formula	symmetry	case	method	remark	result	measured
magnesium oxide	-	(111) in-plane biaxial strain of +3%	LDA	-	volume 10 Å³/atom	unstrained MgO (Fm-3m): volume 9.34 Å³/atom (diffraction)
Ti2N2O	I4/mmm	-	GGA-PBE	doubtful	hole mass (harmonic mean over directions) 0.528 m_e	-
indium oxychloride	-	two-dimensional crystal	r²SCAN	-	computed band gap 3.4 eV	-
YLuSi2O7	C2	uniaxially strained by +1.6% along [001]	GGA-PBE	-	mean electron effective mass 0.49 m_e	-
BaSiCS	-	two-dimensional crystal, fixed PbSiCS cell	WC	-	computed smallest direct gap 0.383 eV	-
ordered Ge1.5Si1.5N4	C2	+4.5% (100) biaxial strain, out-of-plane dimension fixed	GGA-PBEsol	-	mean electron effective mass 0.28 m_e	-
LiBSe2	P3m1	-	LDA	-	lattice constant a 3.505 Å; lattice constant c 6.462 Å; density 4.242 g/cm³; mean distance to the nearest neighbour 2.080 Å	-
Ti3N2O3	Cm	-	GGA-PBE	-	volume 12 Å³/atom	-
CoNi2Cu3Sn2	Pm	-	MACE-MPA-0 (machine-learned potential)	-	lowest optical phonon at the zone centre (negative if imaginary) 77.07 cm⁻¹	-
wurtzite InSb	P63mc	-	GGA-PBE	-	volume 36 Å³/atom	InSb (F-43m): volume 34.12 Å³/atom (diffraction)
KLaSn2O6	Amm2	-	GGA-PBEsol	-	mean electron effective mass 0.17 m_e	-
Ca2ScSbO6	I4/m	-	GGA-PBE	doubtful: it includes the strain energy of another functional's geometry	formation energy -2.5 eV/atom	-